Computed values

LaGa$_2$Ge$_2$ in P$\bar{3}$m1, No. 164 / r²SCAN / lattice constant a: 4.396 Å / lattice constant c: 6.812 Å / density: 6.170 g/cm³ / mean distance to the nearest neighbour: 2.667 Å / shortest distance between two atoms: 2.545 Å
AlB2-type yttrium diboride / HSE / density of states within about 0.4 eV of the Fermi level: 0.237 states/eV per atom
LuNi$_4$Cd in F$\bar{4}$3m, No. 216, neutral vacancy on the lutetium sublattice (VLu), 24-atom cell, from the pure elements / GGA-PBEsol / formation energy: 4.3 eV
(1 0 1)-oriented LaCr$_2$P$_2$ surface in I4/mmm, No. 139, 10.7 Å film / GGA-PBEsol (remark: doubtful) / work function: 4.4 eV
TaWMo$_2$P$_4$ in P3m1, No. 156 / r²SCAN+SOC (remark: doubtful: it includes the strain energy of another functional's geometry) / formation energy: -0.7 eV per atom
CsRbAuP in Ama2 / PET-MAD-S 1.6 (machine-learned potential) / volume: 33 Å³ per atom
ScHfZr$_6$ in Amm2, No. 38 / MACE-MPA-0 (machine-learned potential) / formation energy: 0.0 eV per atom
LaPd4Se2 in P42/mnm, Cl substituting for Se, 1 in 8 / r²SCAN / density of states within about 0.4 eV of the Fermi level: 0.372 states/eV per atom
(11$\bar{2}$0)-oriented CaNiO$_3$ surface in R$\bar{3}$c, No. 167, 10.6 Å film / r²SCAN / electron affinity: 6.5 eV
(1 1 0)-oriented HfIrCoAl surface in F$\bar{4}$3m, No. 216, 6.5 Å film / r²SCAN (remark: doubtful) / work function: 4.3 eV
BaScV$_2$O$_8$ in P$\bar{3}$m1, No. 164 / AM05 (remark: doubtful: a missing or small moment may come from starting with too little spin, or none) / largest spin moment on one atom: 0.000 μB
vacancy-ordered double perovskite rubidium hexachlorostannate / r²SCAN / volume: 29 Å³ per atom [measured: volume = 28.94 Å³/atom (diffraction)]
TaMoAs$_4$ in Cm, No. 8, substitutional niobium impurity at the tantalum site (NbTa), 1 in 6 / PET-OMat-S (machine-learned potential) / substitution energy: -0.2 eV
Y$_6$Rh$_5$Ga in Immm, No. 71 / HSE / density of states within about 0.4 eV of the Fermi level: 0.443 states/eV per atom
CaLaFeSnO$_6$ in Pc, No. 7, substitutional nitrogen impurity at the oxygen site (NO) (site 6 of 6), 1 in 24 / HSE (remark: not the ground state) / calculated widest gap near the Fermi level: 2.102 eV / calculated gap between filled and empty levels: 2.102 eV / net spin moment of the cell: 19 μB / largest spin moment on one atom: 4.177 μB
BaSr2AlO4F in I4/mcm, Cd substituting for Sr, 1 in 8 / BLYP (remark: doubtful: it includes the strain energy of another functional's geometry) / substitution energy: 4.7 eV
Ca$_2$MoN$_3$ in P$\bar{1}$, No. 2 / GGA-PBEsol / mean electron effective mass: 0.88 electron masses
ZrSnS4 in P21, Sc substituting for Zr, 1 in 4 / HSE (remark: doubtful: it includes the strain energy of another functional's geometry) / substitution energy: 1.1 eV
Zn8Se3Te5 in P3m1 / r²SCAN / lattice constant a: 4.201 Å / lattice constant c: 27.61 Å
(1 0 0)-oriented Sc$_2$ZrO surface in Cmmm, No. 65, 9.5 Å film / r²SCAN / mean distance to the nearest neighbour: 2.222 Å / distance between the film's outermost nuclei: 7.532 Å / shortest distance between two atoms: 2.165 Å
Ta4Nb5W in Amm2 / HSE / calculated band gap: 0.0 eV
MgSc$_2$MoO$_6$ in R3, No. 146, neutral oxygen self-interstitial ($\mathrm{O_{i}}$), 40-atom cell / HISS / calculated gap between filled and empty levels: 2.385 eV / net spin moment of the cell: 6 μB / largest spin moment on one atom: 1.252 μB
Pt5NiGe3 in Amm2, (010) surface, 5.8 Å film / GGA-PBEsol / density of states within about 0.2 eV of the Fermi level: 0.546 states/eV per atom
B19 MoRh in Pmma / GGA-PBEsol / lattice constant a: 4.381 Å / lattice constant b: 2.721 Å / lattice constant c: 4.780 Å / density: 11.59 g/cm³ / mean distance to the nearest neighbour: 2.683 Å / shortest distance between two atoms: 2.683 Å
YAl6 in P4/nbm, La substituting for Y, 1 in 4 / r²SCAN / lattice constant a: 5.890 Å / lattice constant c: 7.899 Å / mean distance from the doped site to its 12 nearest neighbours: 3.217 Å / change in volume per atom: 1.501 %
Nb$_2$MoCu in P4/mmm, No. 123, substitutional hafnium impurity at the molybdenum site (HfMo), 1 in 8 / r²SCAN / substitution energy: 0.9 eV
Ba2HgP2 in Cmc21 / MACE-MPA-0 (machine-learned potential) / elastic Debye temperature: 192.3 K
B2 ZrCo in Pm-3m, neutral Zr-on-Co antisite, 32-atom cell, Zr-rich / MACE-MPA-0 (machine-learned potential) (remark: not the ground state) / formation energy: 1.5 eV
Cd$_3$Zn$_3$S$_5$Se in P1, No. 1, neutral vacancy on the zinc sublattice (VZn) (site 1 of 3), 24-atom cell / PBE0 (remark: doubtful: the moment doesn't fit the electron count, so bands are partly filled on this k-mesh) / calculated widest gap near the Fermi level: 1.654 eV / calculated gap between filled and empty levels: 0.000 eV / net spin moment of the cell: 1 μB / largest spin moment on one atom: 0.272 μB
Co$_2$Ni$_2$PdSi$_{10}$ in Imm2, No. 44 / WC (remark: doubtful: it includes the strain energy of another functional's geometry) / formation energy: -0.5 eV per atom
(0 1 0)-oriented Cu$_2$ZnSiS$_3$Se surface in Cm, No. 8, 3.7 Å film / GGA-PBEsol / ionization potential: 5.7 eV
In$_5$Ga$_2$P$_5$As$_2$ in Imm2, No. 44, substitutional silicon impurity at the arsenic site (SiAs) (next to 4 In), 1 in 4 / r²SCAN / calculated widest gap near the Fermi level: 0.638 eV / calculated gap between filled and empty levels: 0.000 eV